Computed values

TlAgSe in Pnma | HSE06 | computed minimum direct band gap 1.18 eV
rock-salt CdTe in Fm-3m | GGA-PBE | atomic volume 29 Å³ per atom; vs experiment: CdTe (F-43m): volume 34.01 Å³/atom (diffraction)